r2SCAN gives a nitrogen-for-oxygen substitution (N$_{O}$) (3-fold site) in V$_3$BaO$_8$ (space group No. 148) (substitution level 1/24) an electronic DOS in a window of about ±0.4 eV centered on the Fermi energy of 0.072 states/eV per atom, a spin polarization around the Fermi energy of 83.54 %, a net spin magnetic moment per cell of 2 μ_B and a maximum local spin moment of 0.802 μ_B.
r2SCAN gives SnNb$_2$Ti (space group No. 131) an a of 5.244 Å and a cell parameter along the c axis of 5.357 Å.
HISS predicts that an AlZn$_4$Ti$_5$(101) slab (space group No. 123) (slab thickness = 8.3 Å) has a vacuum work function of 3.93 eV.
rev-vdW-DF2 predicts that the (010) surface of Sr2Ag (space group C2/m) (8.6 Å film) has an electronic DOS in a window of about ±0.2 eV centered on the Fermi energy of 0.753 states/eV per atom.
HSE06+D3(BJ) predicts that S substituting for Br in HfCl2Br2 (space group P2/c) (1 in 12) has a calculated largest energy gap near the Fermi level of 2.019 eV, a calculated energy gap between occupied and unoccupied states of 1.984 eV, a net spin magnetic moment per cell of 1 μ_B and a maximum local spin moment of 0.510 μ_B.
HSE06 predicts that a neutral selenium antisite on the sulfur site (Se$_{S}$) in VMoS$_2$Se$_2$ (space group No. 187) (24-atom supercell, elemental reference states) (remark: doubtful: it includes the strain energy of another functional's geometry) has a defect formation energy of 0.22 eV.
N12 predicts that a neutral missing aluminum atom (v$_{Al}$) in AlIn$_2$MgSr (space group No. 119) (25-atom supercell, elemental reference states) (remark: doubtful: it includes the strain energy of another functional's geometry) has a defect formation energy of 1.31 eV.
TASK gives a ScAsSe(001) slab (space group No. 62) (slab thickness = 18.1 Å) a calculated energy band gap of 0.50 eV.
PBEsol predicts that Sn$_7$NbIr$_4$ (space group No. 71) (near pair) has an electronic DOS in a window of about ±0.4 eV centered on the Fermi energy of 0.380 states/eV per atom.
TPSSh predicts that Mg4Zr3TiO12 (space group P-1) (remark: doubtful: it includes the strain energy of another functional's geometry) has a mixing energy relative to MgTiO$_3$ and MgZrO$_3$ in the Pnma structure of 9.193 meV per atom.
r2SCAN predicts that Al$_3$Ni$_{12}$V$_2$Zr$_{13}$ (space group No. 6) (two solute atoms far from each other) has an electronic DOS in a window of about ±0.4 eV centered on the Fermi energy of 0.756 states/eV per atom, a spin polarization around the Fermi energy of 2.21 %, a net spin magnetic moment per cell of 3.747 μ_B and a maximum local spin moment of 2.366 μ_B.
HSE06 predicts that a neutral missing platinum atom (Va$_{Pt}$) (next to 8 Pt and 4 V) in PdPt$_6$V (space group No. 123) (32-atom supercell, elemental reference states) (remark: doubtful: it includes the strain energy of another functional's geometry) has a defect formation energy of 1.17 eV.
MACE-MPA-0 (machine-learned potential) gives a cobalt-for-nickel substitution (Co$_{Ni}$) in NiRb$_2$As$_2$ (space group No. 15) (substitution level 1/6) an energy of substitution of 0.63 eV.
PBEsol predicts that NiCoZr$_2$Ge$_2$ (space group No. 26) has a ΔH$_f$ of -0.82 eV/atom.
PBEsol predicts that AgBaSb (space group No. 109) has a ΔH$_f$ of -0.76 eV/atom.
LDA gives a neutral missing silver atom (v$_{Ag}$) (site 4 of 4) in AlAg (space group No. 107) (24-atom supercell, Al-rich conditions) (remark: doubtful: it includes the strain energy of another functional's geometry) a defect formation energy of 0.88 eV.
PBEsol predicts that the (110) surface of La2ZnIn (space group P4/mmm) (5.3 Å film) (remark: doubtful: the cells may differ in a second way, such as a distortion that only some of them made, so their differences needn't come from the stated change) has a specific surface energy of 0.89 J m⁻².
rev-vdW-DF2 predicts that Zr$_2$Hf$_2$N$_3$ (space group No. 12) has an electronic DOS in a window of about ±0.2 eV centered on the Fermi energy of 0.371 states/eV per atom.
SOGGA predicts that CoTi2Ge2 (space group P4/mbm) (remark: doubtful: it includes the strain energy of another functional's geometry) has a ΔH$_f$ of -0.65 eV/atom.
HSE06 gives BiCuBaAs (space group No. 129) (remark: doubtful: it includes the strain energy of another functional's geometry) a ΔH$_f$ of -0.62 eV/atom.
revTPSS predicts that Sc$_2$Al$_2$Na$_4$Te$_3$Se$_5$ (space group No. 8) has a calculated energy band gap of 0.50 eV.
r2SCAN gives a Pt$_6$IrFe(100) slab (space group No. 139) (slab thickness = 3.9 Å) a magnetic moment of 0.52 Bohr magnetons per atom.
r2SCAN gives a palladium-for-rhodium substitution (Pd$_{Rh}$) in Rh$_2$Pu (space group No. 227) (substitution level 1/16) (remark: doubtful: the cells may be in different spin or electronic states, so their differences needn't come from the stated change) an electronic DOS in a window of about ±0.4 eV centered on the Fermi energy of 1.378 states/eV per atom, a spin polarization around the Fermi energy of 68.06 %, a net spin magnetic moment per cell of 38.79 μ_B and a maximum local spin moment of 5.151 μ_B.
r2SCAN gives a neutral H vacancy (site 4 of 5) in KMgH9C2O10 (space group P-1) (46-atom cell, from the pure elements) a defect formation energy of 3.19 eV.
When CdS (P63mc) is measured, the electron affinity is 4.8 eV (single crystal, photoemission). LDA gives a CdS(11$\bar{2}$0) slab (space group No. 160) (slab thickness = 8.2 Å) a conduction band minimum below the vacuum level of 4.60 eV.
SCAN gives TiCa$_2$GeO$_6$ (space group No. 87) (remark: doubtful: it includes the strain energy of another functional's geometry) a mixing energy relative to CaTiO$_3$ and CaGeO$_3$ in the I4/mcm structure of -22.53 meV per atom.
PBEsol predicts that P substituting for N in Sr2N2I (space group C2/c) (1 in 12) has an electronic DOS in a window of about ±0.4 eV centered on the Fermi energy of 0.396 states/eV per atom.
rVV10 predicts that a two-dimensional (2D) nanosheet of SnZrS$_3$Se (space group No. 31) (thickness of 3 layers) (remark: doubtful: the gap is so narrow that the bands may be crossed or inverted) has a calculated min. direct gap of 0.518 eV.
HSE06 gives a TiSiO$_4$(001) slab (space group No. 113) (slab thickness = 17.1 Å) an avg. NN distance r$_{NN}$ of 1.785 Å, a separation of the film's two opposite outermost atomic planes of 15.40 Å and a shortest nearest-neighbor distance of 1.721 Å.
HSE06 predicts that RuLaBa$_2$S$_5$O (space group No. 107) (remark: not the ground state; doubtful: it includes the strain energy of another functional's geometry) has a mixing energy relative to Ba$_2$LaRuO$_6$ and Ba$_2$LaRuS$_6$ in the Fm$\bar{3}$m structure of -1.479 meV per atom.
PET-MAD-S 1.6 (machine-learned potential) gives a Ga$_4$Rh$_2$IrSr(10$\bar{1}$0) slab (space group No. 166) (slab thickness = 6.1 Å) a specific surface energy of 1.47 J m⁻².
PBEsol gives a phosphorus-for-nitrogen substitution (P$_{N}$) in Ga$_7$N$_3$As$_4$ (space group No. 146) (substitution level 1/6) an energy of substitution of -0.22 eV.